Calculated properties

At the r2SCAN level, Li4BeSiO2N2 (Pmmn) shows a volume of 10 Å³ per atom.

According to r²SCAN+rVV10, ScMnAl (P4/nmm) has a volume of 19 Å³ per atom.

According to r2SCAN, TaRu16Si15 (P4/mmm) has a volume of 13 Å³ per atom.

At the r2SCAN level, Sc4N (P2/m) shows a volume of 19 Å³ per atom.

At the r2SCAN level, Zr2MoReN4 (Pmn2_1) shows a volume of 11 Å³ per atom.

According to r2SCAN, Ni4AlSi3 (Pm) has a volume of 12 Å³ per atom.

According to r²SCAN+U+rVV10, Bi2Fe2O5 (P-3) has a volume of 14 Å³ per atom.

According to r²SCAN+U, Ba3Ni2SeO9 (R3m) has a volume of 13 Å³ per atom.

At the r2SCAN level, Cr6C (P4/mmm) shows a volume of 12 Å³ per atom.

According to r2SCAN, T2-MgAl2C2 has a volume of 11 Å³ per atom. In experiments on it, the volume is 11.49 Å³/atom (298 K, diffraction).

At the r²SCAN+U+rVV10 level, Ni2SnRuO6 (R3) shows a volume of 11 Å³ per atom.

At the r2SCAN level, VWCu2 (P-3) shows a volume of 13 Å³ per atom.

According to r²SCAN+rVV10, KNbMoO6 (P4bm) has a volume of 14 Å³ per atom.

At the r²SCAN+rVV10 level, TlSnO3 (R-3) shows a volume of 15 Å³ per atom.

At the r²SCAN+rVV10 level, Co3TiS5 (P-3m1) shows a volume of 15 Å³ per atom.

According to r2SCAN, Al4SiC2 (R-3m) has a volume of 13 Å³ per atom.